DFT results

- Fe$_{4}$Co$_{3}$Pt (Im$\bar{3}$m, #229): r²SCAN+rVV10 mean atomic volume 12 Å³ per atom
- VTaO4 (Cmmm), at 15 GPa: LDA density of states within about 0.2 eV of the Fermi energy 0.580 states/eV per atom, DOS spin polarization near E$_{F}$ 85.50 %, maximum local spin moment 1.507 μ_B
- ordered HgS$_{0.2}$Te$_{0.8}$ (I4/mmm, #139): PBE mean atomic volume 28 Å³ per atom
- wurtzite InAs (P63mc), -2% uniaxial strain along [1-100]: PBE lowest optical phonon frequency at Γ (imaginary shown as negative) 38.55 cm-1
- Ba$_{4}$GaTaO$_{8}$ (C2/m, #12): MACE-MPA-0 (machine-learned potential) bulk modulus B 97 GPa
- Zr$_{2}$MnCoSe$_{2}$ (R3m, #160), (0001) biaxial strain, ε = -3%: PBE (remark: doubtful) density of states within about 0.2 eV of the Fermi energy 0.044 states/eV per atom
- TiAlC$_{2}$ (P4/mmm, #123): PBEsol Debye temperature (elastic) 811.4 K
- Sn2BiTaO6 (Fm-3m): PBE theoretical band gap 0.2 eV
- ordered Ga$_{0.2}$Al$_{0.8}$P$_{0.2}$As$_{0.8}$ (R3m, #160), (0001) biaxial strain, ε = +2%: PET-OMat-S+D3(BJ) (machine-learned potential) total energy per atom referenced to zero strain 8.856 meV/atom, average of the two in-plane principal stresses (tension taken as positive) 3.106 GPa
- Cr$_{3}$Si$_{4}$As$_{2}$ (C222, #21), lattice fixed to that of V$_{3}$Si$_{4}$As$_{2}$: PBEsol magnetic moment per atom 0.2 μB per atom
- Mg$_{5}$ZnO$_{6}$ (C2/m, #12), (001) biaxial strain, ε = -2%: PBE mean atomic volume 9 Å³ per atom
- HgNO$_{3}$ (R3m, #160): PBE+D3 density of states within about 0.2 eV of the Fermi energy 0.246 states/eV per atom
- MnFePd (I4mm, #107), +3.6% shear deformation between [001] and [100]: PBE magnetic moment per atom 0.0 μB per atom
- CsCl-type PdLi (Pm$\bar{3}$m, #221), (001) biaxial strain, ε = +2%: PBEsol D$_{calc}$ 7.194 g/cm^3, average nearest-neighbor distance ⟨d$_{NN}$⟩ 2.572 Å, d$_{min}$(Li–first shell) 2.572 Å, maximum first-shell Li–neighbour separation r$_{max}$ 2.572 Å, strain along the (001) plane normal -2.403 %
- ZrSSe, sheet: PBE average nearest-neighbor distance ⟨d$_{NN}$⟩ 2.616 Å, separation of the outermost nuclei along the surface normal 3.028 Å, unit cell dimension a 3.742 Å, average Zr-site bond length (6 nearest neighbors) 2.640 Å
- ordered In$_{0.5}$Ga$_{0.5}$AlO$_{3}$ (R3, #146), (10$\bar{1}$0) biaxial strain, ε = -1.2%: LDA effective mass of electrons 0.32 m_e
- TiWO5 (Pmn21), +1% biaxial strain in the (001) plane: PET-OMAD-S (machine-learned potential) mean atomic volume 13 Å³ per atom
- LuIn$_{2}$GaO$_{6}$ (P$\bar{6}$m2, #187), lattice fixed to that of ScIn$_{2}$GaO$_{6}$: PBE G$_{H}$ 56.91 GPa, E$_{VRH}$ 155.0 GPa, elastic stiffness coefficient c$_{11}$ 281.6 GPa, elastic stiffness coefficient c$_{12}$ 198.1 GPa, elastic stiffness coefficient c$_{13}$ 117.1 GPa
- CsCl-type RuSi (Pm-3m): PET-OMat-S (machine-learned potential) longitudinal wave speed c$_{L}$ in a polycrystal 6.923 km s⁻¹, polycrystalline transverse sound velocity 3.733 km s⁻¹, Debye temperature (elastic) 532.4 K
- ordered W$_{0.5}$Mo$_{0.5}$O$_{2}$ (Cm, #8), under 3 GPa: PBE0@PBE theoretical band gap 2.2 eV
- Ti$_{3}$TaSi$_{4}$ (Pmmm, #47): LDA density of states within about 0.2 eV of the Fermi energy 0.556 states/eV per atom
- KLi2AuO2 (I4mm), +1.5% uniaxial strain along [110], other dimensions held: SevenNet-0 (machine-learned potential) total energy per atom referenced to zero strain 0.893 meV/atom, σ (uniaxial, tension positive) 1.245 GPa
- Nb$_{2}$MnSi$_{6}$ (C222, #21), (001) biaxial strain, ε = +1%: LDA density of states within about 0.2 eV of the Fermi energy 0.356 states/eV per atom, DOS spin polarization near E$_{F}$ -23.74 %, maximum local spin moment 0.746 μ_B
- ordered W$_{0.375}$Mo$_{0.625}$ (C2/m, #12), +4.5% shear deformation between [001] and [010]: PET-OMAD-S (machine-learned potential) total energy per atom referenced to zero strain 10.93 meV/atom, τ 5.032 GPa
- ZnSn (Pbca, #61): PBEsol density of states within about 0.4 eV of the Fermi energy 0.327 states/eV per atom
- BaCu$_{2}$O$_{2}$ (I4$_{1}$/amd, #141), -4.5% (100) biaxial strain, out-of-plane dimension fixed: LDA+U hole effective mass (harmonic mean over directions) 0.606 m_e, total energy per atom referenced to zero strain 55.70 meV/atom, average of the two in-plane principal stresses (tension taken as positive) -14.53 GPa
- Mo2S3Te (Imm2), at 6 GPa: r²SCAN+rVV10 theoretical band gap 0.3 eV
- TaNbO$_{5}$ (Pmm2, #25): r2SCAN effective mass of electrons 0.71 m_e
- ZnTiCO (R3m), +1% biaxial strain in the (10-10) plane: PBE (remark: without LO-TO splitting) highest phonon wavenumber at q = 0 (without LO–TO splitting) 714 cm-1
- goethite (HFeO2) (Pnma): r²SCAN+rVV10 maximum local spin moment 3.734 μ_B [lab value: ordered moment = 4.45 μB (for Fe, at 15 K, by neutron diffraction, on a powder)]
- VPtTe4 (P2/m), +2% biaxial strain in the (001) plane, other dimensions held: LDA density of states within about 0.2 eV of the Fermi energy 0.704 states/eV per atom, DOS spin polarization near E$_{F}$ 55.47 %, maximum local spin moment 1.639 μ_B
- A-type Y$_{2}$O$_{3}$, under 2.5 GPa: PBE effective mass of electrons 0.80 m_e